Simulation summary

Re substituting for Lu in LuVO4 [C2/c] (1 in 4) was studied in HSE, where its calculated widest gap in the density of states around E_F equals 1.739 eV, its calculated HOMO-LUMO gap equals 1.739 eV and its total spin moment per cell equals 4 μB. As measured, undoped LuVO4 (I41/amd) has a band gap of 3.8 eV (single crystal). A neutral Al vacancy (next to 2 As and 2 Sb) in In4Al4As3Sb5 [Fmm2] (32-atom cell) was studied in HSE, where its calculated widest gap in the density of states around E_F equals 0.654 eV and its calculated HOMO-LUMO gap equals 0.000 eV. Within LDA, a neutral Mg vacancy (site 2 of 2) in MgZnO2 [C222] (24-atom cell) is found to have a calculated widest gap in the density of states around E_F of 1.474 eV and a calculated HOMO-LUMO gap of 0.000 eV. Experiment gives MgZnO2 (alloy, P63mc) a band gap of 4.5 eV (film). Sr substituting for Y (8-fold site) in Y3TaO7 [Cmcm] (1 in 12) was studied in DD-RSH-CAM (remark: doubtful: the cell's symmetry or starting geometry may have kept it from a lower structure), where its calculated widest gap in the density of states around E_F equals 5.037 eV, its calculated HOMO-LUMO gap equals 0.000 eV, its total spin moment per cell equals 1 μB and its largest local magnetic moment (spin contribution) equals 0.380 μB. A neutral Cd vacancy (next to 2 Se and 2 Te) in Cd6SSe2Te3 [C222] (24-atom cell) was studied in PBE0-1/3, where its calculated widest gap in the density of states around E_F equals 2.597 eV and its calculated HOMO-LUMO gap equals 2.597 eV. Within DD-r2SCANH, the Al_Zn defect in TiZnSiO₅ [No. 9] (1 in 4) (remark: doubtful) is found to have a calculated widest gap in the density of states around E_F of 3.224 eV. Within AM05, the Liᵢ⁰ defect in TiLu₂MgO₆ [No. 14] (40-atom cell) is found to have a calculated widest gap in the density of states around E_F of 3.376 eV and a calculated HOMO-LUMO gap of 0.000 eV. Within TM, the Cl_Se defect in skippenite (Bi₂Se₂Te) (1 in 14) is found to have a calculated widest gap in the density of states around E_F of 0.940 eV and a calculated HOMO-LUMO gap of 0.000 eV. Measurements on undoped Bi2Se2Te (alloy, R-3m) find a band gap of 0.25 eV (ARPES at 10-80 K). Ga substituting for Al in Ca3Al3Si2NbO14 [P321] (1 in 6) was studied in GW (G0W0 from r2SCAN), where its calculated widest gap in the density of states around E_F equals 6.505 eV and its calculated HOMO-LUMO gap equals 6.505 eV. CuSO3 [C2/m] was studied in LDA+U, where its calculated widest gap in the density of states around E_F equals 2.385 eV and its calculated HOMO-LUMO gap equals 0.759 eV. Within M06-2X, the Ca_Ba defect in Y₂BaO₄ [No. 227] (1 in 8) is found to have a calculated widest gap in the density of states around E_F of 7.259 eV and a calculated HOMO-LUMO gap of 7.259 eV. β-CdC₂O₄ was studied in TPSSh, where its calculated widest gap in the density of states around E_F equals 4.656 eV and its calculated HOMO-LUMO gap equals 4.656 eV.